Formula, Symmetry, System, Theory, Result, measured
Co₃Ni₃Sn₄S₄, Cm, +1.6% biaxial strain in the (001) plane, PBEsol, lattice constant a 9.363 Å; lattice constant b 5.408 Å; lattice constant c 9.181 Å; density 7.282 g/cm³; mean distance to the nearest neighbour 2.290 Å; shortest distance from Ni to its first shell of neighbours 2.153 Å, -
FeCo₃PtNi₃, P4̄m2, -0.8% uniaxial strain along [001], PBEsol, lattice constant a 3.585 Å; lattice constant c 6.919 Å; density 11.28 g/cm³; mean distance to the nearest neighbour 2.470 Å; shortest distance from Pt to its first shell of neighbours 2.532 Å; longest distance from Pt to its first shell of neighbours 2.535 Å, -
FePtNi6, Pmm2, +2% biaxial strain in the (010) plane, PBEsol, lattice constant a 4.160 Å; lattice constant b 4.954 Å; lattice constant c 4.434 Å; density 10.96 g/cm³; mean distance to the nearest neighbour 2.456 Å; shortest distance from Ni to its first shell of neighbours 2.431 Å, -
Sb₄S₃Se₃, Pm, -0.5% uniaxial strain along [010], r²SCAN+D3(BJ), lattice constant a 11.39 Å; lattice constant b 3.894 Å; lattice constant c 11.74 Å; density 5.235 g/cm³; mean distance to the nearest neighbour 2.569 Å; shortest distance from S to its first shell of neighbours 2.462 Å, -
NaBeSb, P6₃/mmc, -1.6% biaxial strain in the (0001) plane, PBEsol, lattice constant a 4.074 Å; lattice constant c 9.240 Å; density 3.844 g/cm³; mean distance to the nearest neighbour 2.667 Å; shortest distance from Na to its first shell of neighbours 3.297 Å; longest distance from Na to its first shell of neighbours 3.297 Å, "unstrained NaBeSb (Ni2In type, P63/mmc): a = 4.144, c = 9.32 Å (X-ray diffraction), density 3.71 g/cm³ (directly measured density)"
Fe₂AlO₄ spinel, Fd3̄m, -, PBEsol, lattice constant a 8.288 Å; density 4.729 g/cm³; mean distance to the nearest neighbour 1.875 Å; shortest distance from Fe to its first shell of neighbours 2.070 Å; longest distance from Fe to its first shell of neighbours 2.070 Å, a = 8.31 Å (powder XRD)
HfSiC2, P3m1, -1% biaxial strain in the (11-20) plane, PBE, lattice constant a 3.314 Å; lattice constant c 10.93 Å; density 7.307 g/cm³; mean distance to the nearest neighbour 1.971 Å; shortest distance from C to its first shell of neighbours 1.847 Å; longest distance from C to its first shell of neighbours 2.218 Å, -
Sr₂Hg₄TlIn, R3̄m, -, PBEsol, lattice constant a 5.283 Å; lattice constant c 25.95 Å; density 10.30 g/cm³; mean distance to the nearest neighbour 3.215 Å; shortest distance from Hg to its first shell of neighbours 3.204 Å; longest distance from Hg to its first shell of neighbours 3.737 Å, -
La₂ScFeO₆, P4/mmm, at 3 GPa, PBE, lattice constant a 3.960 Å; lattice constant c 7.819 Å; density 6.426 g/cm³; mean distance to the nearest neighbour 2.098 Å; shortest distance from Fe to its first shell of neighbours 1.869 Å; longest distance from Fe to its first shell of neighbours 1.980 Å, -
rutile tin dioxide, P4₂/mnm, -1% biaxial strain in the (001) plane, PBEsol, lattice constant a 4.725 Å; lattice constant c 3.240 Å; density 6.917 g/cm³; mean distance to the nearest neighbour 2.048 Å; shortest distance from O to its first shell of neighbours 2.048 Å; longest distance from O to its first shell of neighbours 2.073 Å, "unstrained SnO2 (P42/mnm): density 7 g/cm³ (288 to 298 K); unstrained SnO2 (rutile, P42/mnm): a = 4.736, c = 3.185 Å"
LiAc4HgGe2, R-3m, +2% uniaxial strain along [0001], r2SCAN, lattice constant a 5.556 Å; lattice constant c 28.09 Å; density 8.365 g/cm³; mean distance to the nearest neighbour 3.365 Å; shortest distance from Ac to its first shell of neighbours 3.327 Å; longest distance from Ac to its first shell of neighbours 3.964 Å, -
TiCoCuAl, P4mm, -0.8% biaxial strain in the (001) plane, PBEsol, lattice constant a 2.787 Å; lattice constant c 6.495 Å; density 6.496 g/cm³; mean distance to the nearest neighbour 2.493 Å; shortest distance from Co to its first shell of neighbours 2.465 Å; longest distance from Co to its first shell of neighbours 2.510 Å, -